crystal  symmetry  system  method  remark  result  experiment
YAlSi  Cmcm  neutral Si vacancy, 36-atom cell, from the pure elements  DFT-PBE  -  defect formation energy 1.47 eV  -
niobium tungsten molybdenum selenide (NbW2MoSe8)  Pmm2, No. 25  -  GFN1-xTB (tight binding)  -  density of states within about 0.4 eV of the Fermi level 0.344 states/eV per atom  -
corundum-type In2O3  -  (0001) surface, 14.5-Å-thick slab  DFT-PBEsol  -  ionization energy 6.43 eV  In2O3 (Ia-3): ionisation energy 8.15 eV
platinum telluride (PtTe2)  -  two-dimensional (2D) nanosheet  DFT-PBE  -  lattice constant a 4.014 Å; height between the outermost atoms 2.777 Å  -
VSn2S3Se3  Cm  -  DFT (LDA)  -  density of states within about 0.2 eV of the Fermi level 0.396 states/eV per atom; spin polarisation near the Fermi level 19.96 %; largest spin moment on one atom 0.393 μB  -
tungsten phosphide (WP)  P-6m2, No. 187  (11-20) surface, 11.2-Å-thick slab  revPBE  -  work function 4.37 eV  -
YScInAlO6  R3, No. 146  -  DFT-PBE  -  energy of formation -2.82 eV/atom  -
NaTl-type LiZn  Fd-3m, No. 227  (111) surface, 7.1-Å-thick slab  DFT (LDA)  -  theoretical band gap 0.00 eV  -
zirconium niobium nitride (Zr2NbN3)  P-3m1, No. 164  oxygen incorporated on the nitrogen sublattice (next to 6 Zr), 1/12 substitution  LAK  -  density of states within about 0.4 eV of the Fermi level 0.364 states/eV per atom  -
beta-GaS  -  two-dimensional (2D) nanosheet, 2-layer stack  DFT (LDA)  -  theoretical smallest direct gap 1.986 eV  bulk GaS (P63/mmc): smallest direct gap 2.92 eV (modulated reflectance at room temperature)
nickel germanide (NiGe)  R-3m, No. 166  -  DFT-PBEsol  -  volume 12.8 Å³/atom  NiGe (Pnma): volume 13.40 Å³/atom (diffraction)
Ti3MoN2  Imm2  -  DFT-PBEsol  -  density of states within about 0.2 eV of the Fermi level 0.697 states/eV per atom  -
alpha-GeSe  Pnma  sheet, 1 layer  DFT-HSE06  -  electron affinity 3.19 eV  GeSe (Pnma): electron affinity 4.27 eV (ionisation energy less the band gap)
titanium manganese boride (Ti2MnB6)  R-3m, No. 166  -  MACE-MPA-0 (machine-learned potential)  -  bulk modulus 237 GPa  -
IrPtRh2Ni2Al6  I4mm, No. 107  -  DFT-PBEsol  doubtful: it includes the strain energy of another functional's geometry  energy of formation -0.86 eV/atom  -
In3GaPSb3  Amm2  neutral Ga vacancy, 32-atom cell, from the pure elements  DFT (LDA)  doubtful: it includes the strain energy of another functional's geometry  defect formation energy 2.20 eV  -